| Crystal | Space group | Case | Method | Volume [Å³ per atom] | observed |
|---|---|---|---|---|---|
| Nb<sub>2</sub>AsP | Cm | - | r2SCAN meta-GGA | 16.7 | - |
| Pt<sub>2</sub>Cu<sub>3</sub>Ag<sub>3</sub> | R-3m | 1 + 1 superlattice | EAM (force field) | 14.4 | - |
| TiAuGeSi | P4/nmm | - | GGA-PBEsol | 15.8 | - |
| Ta<sub>2</sub>Mo<sub>3</sub>W<sub>3</sub> | Pmmm | 1 + 1 superlattice | r2SCAN meta-GGA | 16.3 | - |
| YGa<sub>2</sub> | Fd-3m | - | r2SCAN meta-GGA | 19.4 | YGa2 (P6/mmm): volume = 21.10 Å³/atom (diffraction) |
| MoWRhCo | Pmmm | 2 + 2 superlattice | HSE06 hybrid DFT | 13.5 | - |
| FeNiPd3Au | Pmma | 2 + 2 superlattice | EAM (force field) | 14.1 | - |
| B2 CoGa | Pm-3m | - | GGA-PBEsol | 11.5 | volume = 11.92 Å³/atom (diffraction) |